DFT results

TaPO5 [P4/nmm, No. 129], under 10 GPa pressure; GGA-PBEsol (remark: without LO-TO splitting); top zone-centre optical mode 1219 1/cm
Ba3In2O6 [I4/mmm]; HSE (remark: without LO-TO splitting); top zone-centre optical mode 576 1/cm
Sr2AuGe [Amm2]; PET-OMAD-S (machine-learned potential) (remark: without LO-TO splitting); top zone-centre optical mode 178 1/cm
ordered Sc0.5In0.25Al0.25N [P3m1, No. 156], constrained to the Sc2GaAlN4 lattice; r²SCAN (remark: without LO-TO splitting); top zone-centre optical mode 818 1/cm
Zr4CN3 [R-3m, No. 166], applied [0001]–[1-100] shear of +4.5%; PET-MAD-S 1.6 (machine-learned potential) (remark: without LO-TO splitting); top zone-centre optical mode 577 1/cm
KLuO2 [P63/mmc, No. 194], applied [1-100]–[11-20] shear of +6.75%; GGA-PBEsol (remark: without LO-TO splitting); top zone-centre optical mode 501 1/cm
HfTaSe2Te2 [P2/m, No. 10]; HSE06+D3(BJ) (remark: without LO-TO splitting); top zone-centre optical mode 242 1/cm
MgAs2 [I4122, No. 98]; r²SCAN (remark: without LO-TO splitting); top zone-centre optical mode 287 1/cm
Nb3MoS8 [R3m, No. 160]; rVV10 (remark: without LO-TO splitting); top zone-centre optical mode 374 1/cm
ZrAuGa2 [P4/mmm, No. 123]; HSE (remark: without LO-TO splitting); top zone-centre optical mode 224 1/cm
HfRhPdZn [I-4m2]; GGA-PBEsol (remark: without LO-TO splitting); top zone-centre optical mode 187 1/cm
Y2IrSi [Amm2]; HSE (remark: without LO-TO splitting); top zone-centre optical mode 336 1/cm
V4WCr [P4/mmm]; HSE (remark: without LO-TO splitting); top zone-centre optical mode 316 1/cm
HfTi3Mo2Pt2 [I4mm], +2.4% biaxial strain in the (110) plane, other dimensions held; r²SCAN (remark: without LO-TO splitting); top zone-centre optical mode 274 1/cm
NaAg4Cl5 [I4/mmm, No. 139], uniaxial ε_[001] = +1.5%, ε⊥ = 0; GFN1-xTB (tight binding) (remark: without LO-TO splitting); top zone-centre optical mode 220 1/cm
Cs2Pd2PtSe4 [Fmmm, No. 69]; r²SCAN (remark: without LO-TO splitting); top zone-centre optical mode 239 1/cm
BaAu2Sn2 [I4/mmm, No. 139]; r²SCAN (remark: without LO-TO splitting); top zone-centre optical mode 134 1/cm
lutetium oxide [Pbcn, No. 60]; GGA-PBEsol (remark: without LO-TO splitting); top zone-centre optical mode 586 1/cm [observed: Lu2O3 (Ia-3): highest zone-centre phonon = 612 cm⁻¹ (Raman)]
BaMnWO6 [P312, No. 149]; r²SCAN (remark: without LO-TO splitting); top zone-centre optical mode 801 1/cm
Na2InAsIBr5 [P1]; PET-MAD-S 1.6 (machine-learned potential) (remark: without LO-TO splitting); top zone-centre optical mode 181 1/cm
ordered Ga0.2Al0.8N [R3m, No. 160]; GGA-PBEsol (remark: without LO-TO splitting); top zone-centre optical mode 837 1/cm
KRbCdZn2Se4 [Cm], on the lattice of KRbMgZn2Se4; r²SCAN (remark: without LO-TO splitting); top zone-centre optical mode 238 1/cm
HfSnS4 [P3m1], +1.5% uniaxial strain along [1-100]; PET-OMat-S+D3(BJ) (machine-learned potential) (remark: without LO-TO splitting); top zone-centre optical mode 352 1/cm
B2PAs [Pmc21], -1.2% biaxial strain in the (001) plane; HSE (remark: without LO-TO splitting); top zone-centre optical mode 815 1/cm